r²SCAN predicts that Ce2Zn17 (space group #194) has a calculated bandgap of 0.00 eV. Experiment gives Ce2Zn17 (R-3m) a band gap of 0 eV (a metal, no gap).
HSE06 predicts that O5PuSr (space group #15) has a calculated bandgap of 2.32 eV.
HSE06 gives Cs2CuCl3F (space group Immm) a calculated bandgap of 2.93 eV.
HSE06 gives BaNNbO2 (space group #123) a calculated bandgap of 1.05 eV. Experiment gives BaNNbO2 (Pm-3m) a band gap of 2.0 eV (powder, diffuse reflectance).
HSE06 gives Mn(NH2SO3)2·4H2O (space group #14) a calculated bandgap of 5.65 eV.
HSE06 predicts that Rb3NpPu3S8 (space group R-3m) has a calculated bandgap of 1.83 eV.
HSE06 predicts that BrGd3O8Si2 (space group #46) has a calculated bandgap of 5.66 eV.
r²SCAN predicts that FeNi3Al (space group C2/m) has a calculated bandgap of 0.00 eV.
HSE06 gives K2Cd(SeCN)4·2H2O (space group C2/c) a calculated bandgap of 4.00 eV.
HSE06 gives Fe4RuW (space group #216) a calculated bandgap of 0.00 eV.
HSE06 gives NaPuCl4 (space group P4/mmm) a calculated bandgap of 3.09 eV.
HSE06 predicts that ordered Mg0.25Cd0.75Br2 (space group #166) has a calculated bandgap of 4.16 eV.
r²SCAN gives HfMgSc4 (space group #123) a calculated bandgap of 0.00 eV.
r²SCAN predicts that Cr4GaAl (space group Cmmm) has a calculated bandgap of 0.00 eV.
HSE06 gives Ac2At2Ge (space group #166) a calculated bandgap of 0.85 eV.
HSE06 gives AtLaNa2O6 (space group #148) a calculated bandgap of 2.77 eV.
HSE06 predicts that C11H4F3NS (space group #2) has a calculated bandgap of 4.21 eV.
HSE06 gives BaMnSe3 (space group #15) a calculated bandgap of 0.18 eV.
HSE06 predicts that Mn2MoP12 (space group #15) has a calculated bandgap of 0.76 eV.
GW (G₀W₀@r2SCAN) gives MgZn7Se8 (space group F-43m) a calculated bandgap of 2.81 eV.
r²SCAN predicts that AgGd3S7Si (space group #173) has a calculated bandgap of 2.05 eV.
r2SCAN+rVV10 gives C16H14Cl2Cu2N2O2 (space group #14) a calculated bandgap of 1.61 eV.
HSE06 gives Pa3PuRb4S12 (space group #229) (remark: HSE06 closes the semilocal gap, though in our runs on magnetic salts it nearly always widened so narrow a gap, so its electrons may have settled in another state) a calculated bandgap of 0.00 eV.
HSE06 predicts that Br5Li4Tl (space group #156) has a calculated bandgap of 3.21 eV.